First-principles data

formula & symmetry & system & theory & remark & result & lab value \\
\hline
Cu2MgGeTe4 & I-42m & temperature: 600, carriers: holes, doping: 19 & phonons at Γ and the response to a field (r²SCAN+rVV10) & - & ε_static as supplied to AMSET 13.9; effective PO phonon energy ħω_PO 28 meV & - \\
NiTeO3 & Pnma & - & r²SCAN+U & - & bulk elastic modulus 114 GPa & - \\
FeSb3(PO4)6 (10-14) & R3 & - & r²SCAN+U & may be polar & surface formation energy 1.2 J/m2 & - \\
ScTi4N5 & C2/m & spin-orbit: if heavy & linear response in r²SCAN & - & electron-phonon mass enhancement parameter λ 0.61 & - \\
Cu(ClO3)2 & P21 & - & r²SCAN+U & - & mass per unit volume 3.05 g/cm³; energy relative to the most stable decomposition products 109 meV atom⁻¹ & - \\
K5AgI4 & I4/mmm & - & r²SCAN's bands fitted to HSE06's (with spin-orbit coupling) & - & HSE06+SOC band gap of the bands used 2.07 eV & - \\
Al2BiAs & I-42d & - & phonons at Γ and the response to a field (r²SCAN+rVV10) & - & ε_static as supplied to AMSET 13.0; effective PO phonon energy ħω_PO 38 meV & - \\
SnTe & Pnma & - & HSE06+D3 & - & volume 30 Å³ per atom & SnTe (Fm-3m): volume 31.45 Å³/atom (diffraction) \\